Simulation summary

Within DFT (PBEsol), CoZn intermetallic (space group #187) ((0001) plane strained biaxially by +0.75%) is found to have an a-axis lattice constant of 2.577 angstrom, a lattice parameter c of 4.080 angstrom, a crystal density of 8.797 g cm⁻³, a mean NN distance of 2.525 angstrom, a distance from cobalt to the closest atom in its first coordination shell of 2.525 angstrom and a largest Co–ligand distance in the first coordination shell of 2.577 angstrom.

the sodium silver bromide NaAg4Br5 (space group #12) was studied in DFT (PBE), where its a-axis lattice constant equals 13.73 angstrom, its b equals 4.177 angstrom, its lattice parameter c equals 10.14 angstrom, its crystal density equals 5.595 g cm⁻³, its mean NN distance equals 2.912 angstrom and its ∠(a, c) of the conventional cell equals 119.4 deg.

S1 Se3 Ta1 W1 (space group #156) was studied in PBE+D3(BJ), where its a-axis lattice constant equals 3.322 angstrom, its lattice parameter c equals 12.52 angstrom, its crystal density equals 8.799 g cm⁻³, its mean NN distance equals 2.520 angstrom, its distance from tungsten to the closest atom in its first coordination shell equals 2.541 angstrom and its largest W–ligand distance in the first coordination shell equals 2.541 angstrom.

Within rVV10, Bi4 Ge1 Te7 (space group #164) is found to have an a-axis lattice constant of 4.458 angstrom, a lattice parameter c of 24.25 angstrom, a crystal density of 7.168 g cm⁻³, a mean NN distance of 3.122 angstrom, a distance from tellurium to the closest atom in its first coordination shell of 3.077 angstrom and a largest Te–ligand distance in the first coordination shell of 3.326 angstrom. When it is measured, a = 4.352, c = 23.925 Å (hexagonal) and the density is 7.61 g/cm³ (hexagonal).

Li3Bi intermetallic (space group #194) was studied in DFT (PBEsol), where its a-axis lattice constant equals 4.743 angstrom, its lattice parameter c equals 8.427 angstrom, its crystal density equals 4.649 g cm⁻³ and its mean NN distance equals 2.737 angstrom. When Li3Bi (cubic, Fm-3m) is measured, the density is 4.98 g/cm³.

CaPb2Zr3O9 (space group P4mm) was studied in DFT (PBEsol), where its a-axis lattice constant equals 4.088 angstrom, its lattice parameter c equals 12.81 angstrom, its crystal density equals 6.761 g cm⁻³, its mean NN distance equals 2.116 angstrom, its distance from calcium to the closest atom in its first coordination shell equals 2.398 angstrom and its largest Ca–ligand distance in the first coordination shell equals 2.398 angstrom.

Within DFT (PBE), Hf3Ti2N5 (space group R-3m) (+2% uniaxial strain along [0001]) is found to have an a-axis lattice constant of 3.124 angstrom, a lattice parameter c of 38.97 angstrom, a crystal density of 10.61 g cm⁻³, a mean NN distance of 2.212 angstrom, a distance from titanium to the closest atom in its first coordination shell of 2.157 angstrom and a largest Ti–ligand distance in the first coordination shell of 2.209 angstrom.

the barium nitride Ba2N (space group #166) (at a pressure of 1 GPa) was studied in DFT (PBE), where its a-axis lattice constant equals 3.973 angstrom, its lattice parameter c equals 22.20 angstrom, its crystal density equals 4.737 g cm⁻³, its mean NN distance equals 2.736 angstrom, its distance from barium to the closest atom in its first coordination shell equals 2.736 angstrom and its largest Ba–ligand distance in the first coordination shell equals 2.736 angstrom. As measured, Ba2N (R-3m) at ambient pressure has a = 4.029, c = 22.425 Å (293 K, diffraction).

wurtzite BAs (space group P63mc) (+1.2% biaxial strain in the (0001) plane) was studied in DFT (PBEsol), where its a-axis lattice constant equals 3.402 angstrom, its lattice parameter c equals 5.555 angstrom, its crystal density equals 5.114 g cm⁻³, its mean NN distance equals 2.082 angstrom, its distance from boron to the closest atom in its first coordination shell equals 2.082 angstrom and its largest B–ligand distance in the first coordination shell equals 2.085 angstrom. Experiment gives unstrained BAs (zincblende, F-43m) a density of 5.22 g/cm³ (300 K).

Within DFT (PBEsol), ordered In0.5Ga0.5Sb (space group #156) (uniaxial strain ε = -3% along [11-20]) is found to have an a-axis lattice constant of 4.455 angstrom, a lattice parameter c of 7.388 angstrom, a crystal density of 5.715 g cm⁻³, a mean NN distance of 2.685 angstrom, a distance from antimony to the closest atom in its first coordination shell of 2.653 angstrom and a largest Sb–ligand distance in the first coordination shell of 2.818 angstrom.

the copper manganese gallium selenide Cu2MnGaSe4 (space group #82) ((001) plane strained biaxially by +1.6%) was studied in DFT (PBE), where its a-axis lattice constant equals 5.722 angstrom, its lattice parameter c equals 11.13 angstrom, its crystal density equals 5.174 g cm⁻³, its mean NN distance equals 2.442 angstrom, its distance from copper to the closest atom in its first coordination shell equals 2.428 angstrom and its largest Cu–ligand distance in the first coordination shell equals 2.440 angstrom.

the terbium nickel carbide TbNi4C4 (space group #137) was studied in DFT (PBE), where its a-axis lattice constant equals 4.881 angstrom and its lattice parameter c equals 7.259 angstrom.